Simulation summary

At the DFT-HSE06 level, Sr₂CoGe in R3m, rhombohedral (uniaxial strain ε = -1% along [0001]) shows a density of states within about 0.2 eV of the Fermi level of 0.801 states/eV per atom.

According to DFT (LDA), TaNbPd in P4/nmm, tetragonal has a density of states within about 0.2 eV of the Fermi level of 0.784 states/eV per atom.

At the r2SCAN-L level, Mg₆Te₅Se in C2/m, monoclinic shows a calculated band gap of 0.95 eV.

At the rVV10 level, C8H8BrNTe2 in P21 shows a mean distance from the Te site to its first shell of neighbours of 2.119 Å.

At the DFT-r2SCAN level, PdGaF6 in P-1 shows a lattice constant a of 4.911 Å, a lattice constant b of 4.923 Å, a lattice constant c of 5.316 Å, a density of 4.985 g/cm³ and a mean distance to the nearest neighbour of 1.905 Å.

At the LAK level, Sn4Pb4SeSTe6 in P-1 shows a calculated band gap of 0.58 eV.

At the DFT-HSE06 level, MgAl₂PbO₆ in R3, rhombohedral shows a mean electron effective mass of 0.39 electron masses.

According to DFT-r2SCAN, Pb₄Sn₂S₃Se₃ in Cm, monoclinic has a hole mass (harmonic mean over directions) of 0.161 m_e.

At the PBEsol+D3(BJ)+SOC level, CeN in Fm-3m (+1% biaxial strain in the (111) plane, other dimensions held) shows a density of states within about 0.2 eV of the Fermi level of 1.762 states/eV per atom and a mean Fermi velocity of 1.606 10⁵ m/s.

According to BEEF-vdW, vanadium ditelluride in P6₃mc, hexagonal (under biaxial strain of +1.5% in the (0001) plane) (remark: doubtful) has a volume of 27.8 Å³ per atom. Measurements on unstrained VTe2 (C2/m) find a volume of 24.47 Å³/atom (diffraction).

According to DFT-r2SCAN, ZnCdTe2 in P-4m2 (+1.5% uniaxial strain along [110]) has a volume of 31.9 Å³ per atom.

At the DFT-HSE06 level, CsCrSO₆ in P312, trigonal (remark: doubtful: it includes the strain energy of another functional's geometry) shows a formation energy of -1.31 eV per atom.

According to DFT-HSE06, GaAl5N5Sb in P3m1 (+1.5% biaxial strain in the (0001) plane) has a calculated band gap of 0.00 eV.

At the CHGNet 0.3.0 (machine-learned potential) level, TiO2(B) in C2/m shows a volume of 12.2 Å³ per atom. Experimentally, TiO2 (P42/mnm) has a volume of 10.41 Å³/atom (diffraction).

According to BEEF-vdW, CaBeSe₂ in I4̄2d, tetragonal has a volume of 22.9 Å³ per atom.

According to OFR2, CoNi in Pnma has a density of states within about 0.2 eV of the Fermi level of 0.821 states/eV per atom, a spin polarisation near the Fermi level of -67.30 % and a largest spin moment on one atom of 1.792 μB. Experimentally, CoNi (alloy, Fm-3m) has an ordered moment of 1.8 μB (for Co, neutron diffuse scattering).